| Compound | Space group | Functional | Result | experiment |
|---|---|---|---|---|
| NaDyPd6O8 | Pm-3 | r²SCAN | formation energy -1.28 eV/atom | - |
| AgNi2S4 | Fd-3m | r²SCAN | magnetization M 0.14 Bohr magnetons per atom | - |
| Ba2Ag3Zn | Fmmm | r²SCAN | mean atoms-in-molecules (AIM) charge on Ba 1.24 e; mean atoms-in-molecules (AIM) charge on Ag -0.72 e; mean atoms-in-molecules (AIM) charge on Zn -0.32 e | - |
| LaPdSb2 | P4/nmm | r2SCAN+rVV10 | CIELAB lightness L* 72; a* coordinate in CIELAB color space -2; b* 2; chroma C* 3 | - |
| ZrPt6Zn5 | Cmmm | r²SCAN | elastic tensor component C44 83.3 GPa; elastic tensor component C55 71.5 GPa; elastic tensor component C66 107 GPa | - |
| C5H8NO3PS | P2_1/c | r2SCAN+rVV10 | distance to the convex hull 135 meV per atom; cohesion energy 4.63 eV/atom; D_calc 1.69 g/cm^3 | - |
| TiMoB3 | Cmcm | r²SCAN | elastic tensor component C44 253 GPa; elastic tensor component C55 256 GPa; elastic tensor component C66 260 GPa | - |
| K3Na3CoBr8 | R-3m | r2SCAN+U+rVV10 | m* of holes parallel to the (001) plane 3.9 m₀; c-axis hole effective mass 11 m₀ | - |
| Ag5NiBr8 | Immm | r2SCAN+U+rVV10 | electronic density of states at the Fermi level N(E_F) 0.39 per eV per atom | - |
| TiRhAu | Cmcm | r²SCAN | Ti 3d orbital occupancy per atom 2.8; titanium 3d band centre (filled states only, Fermi level at zero) -2.36 eV; Rh 4d orbital occupancy per atom 8.3; rhodium 4d band centre (filled states only, Fermi level at zero) -2.91 eV; Au 5d orbital occupancy per atom 9.6; gold 5d band centre (filled states only, Fermi level at zero) -5.23 eV | - |
| C5H5N5O2 | P-1 | r2SCAN + spin-orbit coupling | valence-band spin splitting Δ_v 0.00 meV; spin-splitting parameter α of the valence band 0.00 eV Å; spin splitting Δ_CB 0.00 meV; conduction-band spin-splitting constant α 0.00 eV Å | - |
| K3NaMo2O8 | P-3m1 | r²SCAN | effective mass of electrons in the (001) plane 5.1 m₀; electron effective mass along the c axis 20 m₀ | - |
| Sn3As | Pmm2 | r2SCAN+rVV10 | bandgap calculated with spin–orbit coupling (SOC) 0.00 eV | - |
| NbFe5 | F-43m | r²SCAN | volume dependence of the magnetic moment, ∂ln m/∂ln V 0.90; bulk modulus B 171 GPa | - |
| NaMnBr3 | Ama2 | r2SCAN+U+rVV10 | distance to the convex hull 75 meV per atom; D_calc 3.33 g/cm^3 | - |
| MnGeTeO6 | P-31c | r2SCAN+U | mean Bader basin volume V_Bader of Mn 10.5 Å³; mean Bader basin volume V_Bader of Ge 6.1 Å³; mean Bader basin volume V_Bader of Te 8.5 Å³; mean Bader basin volume V_Bader of O 12.9 Å³ | - |
| Sr3InAlSn2 | Imm2 | r²SCAN | principal component of the electric field gradient at the indium site -7.05 ×10²¹ V/m²; indium electric field gradient (EFG) asymmetry parameter 0.06; In NQCC (absolute value) 132 MHz; highest NQR transition frequency for In 21.9 MHz; principal component of the electric field gradient at the aluminum site -0.87 ×10²¹ V/m²; aluminum electric field gradient (EFG) asymmetry parameter 0.30 | - |
| TlNd(SeO4)2 | C2/m | r2SCAN shifted to the HSE06 gap | refractive index in the long-wavelength limit 1.71; electronic dielectric constant 2.93; 589 nm refractive index 1.74; Δn(λ → ∞) 0.042; birefringence Δn at 589 nm 0.044; Abbe value 40 | - |
| K2RhS2 | Immm | r²SCAN | average electron effective mass 1.40 m₀ | - |
| TaAl3 | Pmmn | r²SCAN | mean atomic volume 15.7 Å³/atom | TaAl3 (I4/mmm): volume = 15.75 Å³/atom (293 K, diffraction) |
| Ti3VGa2C2 | P3m1 | r²SCAN | free-carrier plasma frequency 3.06 eV; square root of the mean-square Fermi velocity 3.28 ×10⁵ m/s; resistivity–mean free path product (ρλ) 20.9 ×10⁻¹⁶ Ω m²; min. plasma freq. 2.39 eV; ω_p,max 3.34 eV; ρ_0λ along the best axis 17.4 ×10⁻¹⁶ Ω m² | - |
| Ba2BiInS5 | Cmc2_1 | r2SCAN+rVV10 shifted to the HSE06 gap | refractive index in the long-wavelength limit 2.52; electronic dielectric constant 6.36; 589 nm refractive index 2.71; Δn(λ → ∞) 0.112; birefringence Δn at 589 nm 0.152; lowest photon energy with direct absorption coefficient α_dir ≥ 1 μm⁻¹ 2.86 eV | - |
| ordered Sn0.5Ge0.5Te | R3m | HSE06 | computed minimum direct band gap 1.33 eV; bandgap calculated with spin–orbit coupling (SOC) 0.00 eV | - |
| Mg2Au4Zn3 | C2/m | r²SCAN | free-carrier plasma frequency 7.52 eV; square root of the mean-square Fermi velocity 11.8 ×10⁵ m/s; resistivity–mean free path product (ρλ) 10.6 ×10⁻¹⁶ Ω m²; min. plasma freq. 7.28 eV; ω_p,max 7.79 eV; ρ_0λ along the best axis 9.72 ×10⁻¹⁶ Ω m² | - |